First-principles data

Q: What does HSE06@PBE give for MgCd<sub>2</sub>HgSe<sub>4</sub> (space group Pmm2) (+3% uniaxial strain along [010], other dimensions held)?
A: The calculated minimum direct band gap is 1.122 eV.

Experimentally, unstrained GeS0.5Se0.5 (alloy, Pnma) has a smallest direct gap of 1.38 eV (polarised absorption and photoreflectance).
Q: What does GW (G0W0@PBE) give for ordered GeS<sub>0.5</sub>Se<sub>0.5</sub> (space group P2<sub>1</sub>/m) (-0.8% uniaxial strain along [100])?
A: The calculated minimum direct band gap is 1.406 eV.

When unstrained Fe2O3 (corundum, R-3c) is measured, the smallest direct gap is 2.58 eV (photoelectrochemical spectral response).
Task: estimate the rSCAN result for alpha-diiron trioxide (space group R-3c) (+4.5% biaxial strain in the (0001) plane, other dimensions held) (remark: doubtful: the run may have ended in a false, metastable or unconverged electronic or spin state).
Answer: calculated minimum direct band gap 1.467 eV

Q: What does DFT (PBE) give for LaYH6O6 (space group P-6)?
A: The calculated minimum direct band gap is 3.928 eV.

Q: What does DFT (PBEsol) give for Sr<sub>2</sub>TiSnO<sub>6</sub> (space group I4/m)?
A: The calculated minimum direct band gap is 3.122 eV.

Q: What does DFT (PBEsol) give for a 2D slab of stannous selenide (+1.2% biaxial strain in its plane)?
A: The calculated minimum direct band gap is 1.004 eV.

Q: What does HSE06@PBE give for In<sub>3</sub>GaAl<sub>2</sub>N<sub>6</sub> (space group P3m1) (-1% uniaxial strain along [0001])?
A: The calculated minimum direct band gap is 1.285 eV.

Task: estimate the DFT (PBEsol) result for a 2D slab of dibismuth triselenide.
Answer: calculated minimum direct band gap 1.210 eV

Q: What does HSE06@PBE give for ordered Ga<sub>0.5</sub>Al<sub>0.5</sub>N (space group P4/mmm) (-3% uniaxial strain along [001])?
A: The calculated minimum direct band gap is 2.966 eV.

Q: What does hybrid DFT (HSE06) give for MgSn2Zn3Se6 (space group P31m)?
A: The calculated minimum direct band gap is 1.295 eV.

Task: estimate the DFT (r2SCAN) result for Na<sub>2</sub>Sb<sub>4</sub>O<sub>11</sub> (space group R-3c) (remark: doubtful).
Answer: calculated minimum direct band gap 1.717 eV

Q: What does DFT (r2SCAN) give for CaCo2O4 (space group Fd-3m)?
A: The calculated minimum direct band gap is 1.819 eV.